Computed values

1. SnSi4Ge5 in No. 160, +0.8% uniaxial strain along [0001]: PBEsol density of states within about 0.2 eV of the Fermi level 0.077 states/eV per atom, energy relative to the unstrained cell 0.569 meV/atom, uniaxial stress, positive in tension 1.103 GPa
2. rock-salt ZrN in No. 225: revPBE density of states within about 0.2 eV of the Fermi level 0.332 states/eV per atom, mean Fermi velocity 10.19 10⁵ m/s
3. NbTi7 in No. 229: PBE density of states within about 0.2 eV of the Fermi level 2.180 states/eV per atom
4. AlIn4P2Sb3 in No. 160, on the lattice of In4AlAs2Sb3: PBEsol (remark: doubtful) density of states within about 0.2 eV of the Fermi level 0.043 states/eV per atom
5. NiCrTe2 in No. 164: PBE density of states within about 0.2 eV of the Fermi level 0.629 states/eV per atom, mean Fermi velocity 3.930 10⁵ m/s, spin polarisation near the Fermi level 36.32 %, largest spin moment on one atom 2.784 μB
6. CoSc3BC3 in No. 8: LDA density of states within about 0.2 eV of the Fermi level 0.462 states/eV per atom
7. Na2WTiS4 in No. 156, at 1 GPa: PBE (remark: doubtful) density of states within about 0.2 eV of the Fermi level 0.457 states/eV per atom, largest spin moment on one atom 0.478 μB
8. MoNbSe3Te in No. 156, -1.6% biaxial strain in the (0001) plane: r2SCAN density of states within about 0.2 eV of the Fermi level 0.748 states/eV per atom
9. FeNi in No. 12, -1.5% biaxial strain in the (001) plane: PBEsol density of states within about 0.2 eV of the Fermi level 0.916 states/eV per atom, mean Fermi velocity 2.918 10⁵ m/s, spin polarisation near the Fermi level -47.63 %, largest spin moment on one atom 2.491 μB, mean in-plane stress, positive in tension -5.327 GPa [experiment: unstrained FeNi (alloy, Fm-3m): ordered moment = 2.6 μB (for Fe, neutron diffuse scattering)]
10. VSe2 in No. 164, on the lattice of SnSe2: LDA density of states within about 0.2 eV of the Fermi level 1.203 states/eV per atom, spin polarisation near the Fermi level 84.16 %, largest spin moment on one atom 1.256 μB
11. RhCd2 in P4/mmm: PBE density of states within about 0.2 eV of the Fermi level 0.350 states/eV per atom, mean Fermi velocity 7.552 10⁵ m/s
12. WNbTe4, free-standing 2D crystal, +3% biaxial strain in its plane: PBE density of states within about 0.2 eV of the Fermi level 0.672 states/eV per atom, energy relative to the unstrained cell 15.06 meV/atom, mean in-plane stress, positive in tension 2.128 N/m
13. Co3Pd in No. 225: PBEsol density of states within about 0.2 eV of the Fermi level 1.099 states/eV per atom, mean Fermi velocity 2.684 10⁵ m/s, largest spin moment on one atom 1.948 μB
14. CeSi in No. 62: PBE density of states within about 0.2 eV of the Fermi level 2.901 states/eV per atom, spin polarisation near the Fermi level 54.44 %, largest spin moment on one atom 0.664 μB
15. TaZrC2 in No. 166: PBE density of states within about 0.2 eV of the Fermi level 0.278 states/eV per atom, mean Fermi velocity 7.394 10⁵ m/s
16. L11 PtCo in No. 166: PBEsol density of states within about 0.2 eV of the Fermi level 1.019 states/eV per atom, mean Fermi velocity 4.077 10⁵ m/s, spin polarisation near the Fermi level -63.89 %, shear modulus (Hill average) 127.0 GPa, Young's modulus (Hill average) 326.9 GPa, largest spin moment on one atom 1.895 μB [experiment: PtCo (P4/mmm): ordered moment = 1.7 μB (powder, for Co, neutron diffraction); PtCo (phase not stated): Young's modulus = 196.13 GPa (tempered after quenching, partly ordered)]
17. Zn3Ge2 in No. 127, at 12 GPa: PBEsol density of states within about 0.2 eV of the Fermi level 0.344 states/eV per atom
18. GaAl2N2As in No. 156: LDA density of states within about 0.2 eV of the Fermi level 0.195 states/eV per atom
19. AuCuCd2Pb2 in F222: PBE (remark: doubtful) density of states within about 0.2 eV of the Fermi level 0.349 states/eV per atom
20. Cr2OTeBr2 in No. 25: rev-vdW-DF2 density of states within about 0.2 eV of the Fermi level 0.572 states/eV per atom, spin polarisation near the Fermi level 89.16 %, largest spin moment on one atom 3.564 μB
21. Ta in No. 229: WC density of states within about 0.2 eV of the Fermi level 1.361 states/eV per atom, mean Fermi velocity 5.877 10⁵ m/s
22. Ga3P2Sb in No. 156: PBE (remark: doubtful) density of states within about 0.2 eV of the Fermi level 0.036 states/eV per atom
23. SnIn in No. 194, +1% biaxial strain in the (11-20) plane, other dimensions held: LDA (remark: doubtful) density of states within about 0.2 eV of the Fermi level 0.559 states/eV per atom, mean Fermi velocity 10.61 10⁵ m/s
24. MoCl in No. 166: PBE+D2 density of states within about 0.2 eV of the Fermi level 1.020 states/eV per atom, mean Fermi velocity 2.365 10⁵ m/s